Simulation summary

TiNiSi4 (space group P4/mmm) / DFT (PBEsol) / density 4.197 g/cm³ / nearest-neighbor distance averaged over all atoms 2.385 Å / a 3.545 Å / cell length c 6.891 Å / average of the 8 shortest interatomic distances from the Ti site 2.612 Å
zircon-type LuPO4 (space group I41/amd) / DFT (PBEsol) / density 6.524 g/cm³ / nearest-neighbor distance averaged over all atoms 1.665 Å / a 6.796 Å / cell length c 5.952 Å / minimum nearest-neighbour distance for Lu 2.253 Å; vs experiment: density = 6.53 g/cm³, a = 6.792, c = 5.954 Å (diffraction)
ScAl6C2Te2 (space group Pm, no. 6) / DFT (PBEsol) / density 4.055 g/cm³ / nearest-neighbor distance averaged over all atoms 2.216 Å / a 7.595 Å / b lattice parameter 3.191 Å / cell length c 8.846 Å / conventional unit cell angle β 111.8 °
palladium rhodium oxide (PdRh2O4) (space group Fd-3m, no. 227) / DFT (PBEsol) / density 7.650 g/cm³ / nearest-neighbor distance averaged over all atoms 2.042 Å / a 8.677 Å / average of the 4 shortest interatomic distances from the Pd site 2.152 Å
tungsten germanide (WGe) (space group P-6m2, no. 187) / DFT (PBE) / density 13.19 g/cm³ / nearest-neighbor distance averaged over all atoms 2.589 Å / a 3.214 Å / cell length c 3.610 Å / average of the 6 shortest interatomic distances from the Ge site 2.589 Å
barium zirconium titanium oxide (Ba2ZrTiO6) (space group P4/mmm, no. 123) / DFT (PBEsol) / density 6.245 g/cm³ / nearest-neighbor distance averaged over all atoms 2.174 Å / a 5.749 Å / cell length c 4.101 Å / average of the 12 shortest interatomic distances from the Ba site 2.883 Å
SnSeTe (space group P3m1, no. 156) / PBE+D3(BJ) / density 6.548 g/cm³ / nearest-neighbor distance averaged over all atoms 2.912 Å / a 3.955 Å / cell length c 24.36 Å / average of the 6 shortest interatomic distances from the Sn site 2.961 Å
Cu2GeHfO4 (space group P-3m1, no. 164) / DFT (PBE) / density 6.579 g/cm³ / nearest-neighbor distance averaged over all atoms 1.922 Å / a 3.389 Å / cell length c 11.22 Å / average of the 6 shortest interatomic distances from the Ge site 2.228 Å